When Ba2ZnS3 (Pnma) (-0.5% biaxial strain in the (001) plane) is calculated with GGA-PBE, the average volume per atom is 27.3 A^3/atom. Experiment gives unstrained Ba2ZnS3 (Pnma) a volume of 26.74 Å³/atom (diffraction).